Computed values

LN-type ZnSnO$_3$, +0.75% [0001] uniaxial strain by PBEsol+D3(BJ) -> volume 11 Å³/atom
KNa$_2$As (Fm$\bar{3}$m, cubic) by HSE06 -> bulk modulus 24 GPa
HfMoSn$_2$S$_8$ (C2/m, monoclinic) by PET-OMat-S (machine-learned potential) (remark: without LO-TO splitting) -> highest zone-center phonon frequency 325 cm-1
BeZn4S2Se3 (R3m) by PBEsol -> mean electron effective mass 0.15 m_e
Ba$_2$Y$_2$O$_5$ (C2/m, monoclinic) by r2SCAN+D3(BJ)-ATM -> hole mass (harmonic mean over directions) 1.376 m_e
Zr$_3$TiAg$_2$Cu$_2$ (I4mm, tetragonal) by EAM (force field) -> transverse speed of sound in a polycrystal 2.022 km/s, elastic Debye temperature 258.7 K
InAl$_3$P$_3$Sb (P3m1, trigonal) by rev-vdW-DF2 (remark: without LO-TO splitting) -> highest zone-center phonon frequency 438 cm-1
Ga$_2$Al$_2$AsSb$_3$ (Cm, monoclinic) by DD-r2SCANH -> theoretical smallest direct gap 1.142 eV
CaPd$_2$PGe (I4mm, tetragonal) by PBEsol -> volume 17 Å³/atom
Nb4V2C3 (P31m) by r2SCAN -> lattice constant a 5.293 Å, lattice constant c 4.846 Å, density 7.197 g/cm³, mean distance to the nearest neighbour 2.105 Å
BaAu2P4 (Fddd) by PBEsol (remark: without LO-TO splitting) -> highest zone-center phonon frequency 441 cm-1
SrAgZn$_2$Ga (Imm2, orthorhombic) by r2SCAN -> density 6.260 g/cm³, mean distance to the nearest neighbour 2.722 Å, lattice constant a 4.528 Å, lattice constant b 4.581 Å, lattice constant c 10.13 Å, mean distance from the Ag site to its 4 nearest neighbours 2.608 Å
BeZnCd$_2$SeTe$_3$ (Amm2, orthorhombic) by PBEsol+D3(BJ) -> hole mass (harmonic mean over directions) 0.184 m_e
Be$_4$SeO$_7$ (F$\bar{4}$3m, cubic) by r2SCAN -> mean electron effective mass 0.29 m_e
Cs2AgBiBr6 (Fm-3m), at 1 GPa by r2SCAN -> lattice constant a 11.21 Å, density 5.015 g/cm³, mean distance to the nearest neighbour 3.013 Å, shortest distance from Ag to its first shell of neighbours 2.768 Å, longest distance from Ag to its first shell of neighbours 2.768 Å, change in volume -3.525 %; vs experimental value: Cs2AgBiBr6 (cubic double perovskite, Fm-3m) at ambient pressure: a = 11.25 Å (single crystal, 298 K)
Sr$_2$AgMg (Amm2, orthorhombic) by HSE06 (remark: doubtful: it relaxed to a cell whose proportions differ from the given one's by over 8%) -> formation energy -0.1 eV/atom
PtMnSe$_4$ (P2/m, monoclinic) by HSE12s (remark: not the ground state) -> theoretical band gap 0.0 eV
Ca$_2$SeH$_2$ (I4/mmm, tetragonal) by DD-RSH-CAM -> theoretical smallest direct gap 3.949 eV
NbRu$_2$Al (Fm$\bar{3}$m, cubic), -1.6% [001] uniaxial strain by PBEsol -> volume 14 Å³/atom; vs experimental value: unstrained NbRu2Al (Fm-3m): volume 14.43 Å³/atom (diffraction)
Tl2BaCd2O4 (C2/m) by PBEsol -> bulk modulus 36 GPa
TiNb2CN2 (P-3m1) by r2SCAN -> lattice constant a 3.097 Å, lattice constant c 7.600 Å, density 7.199 g/cm³, mean distance to the nearest neighbour 2.164 Å
B-Ta$_2$O$_5$, -1.5% equibiaxial strain in (001) by N12 -> mean electronic relative permittivity 5.506, long-wavelength refractive index (mean over directions) 2.346; vs experimental value: unstrained Ta2O5 (phase not stated): electronic permittivity 4.84 (from refractive index squared), refractive index 2.28 (at 400 nm)
La$_3$AlS (Pm$\bar{3}$m, cubic) by M06-SX -> theoretical band gap 0.0 eV
RuSn (Pm$\bar{3}$m, cubic), at the lattice parameters of RuAl by PBEsol+DMFT -> largest lasting moment of a d shell in the paramagnet 0.053 μB, largest instantaneous moment of a d shell 1.338 μB, mass enhancement of the quasiparticles 1.118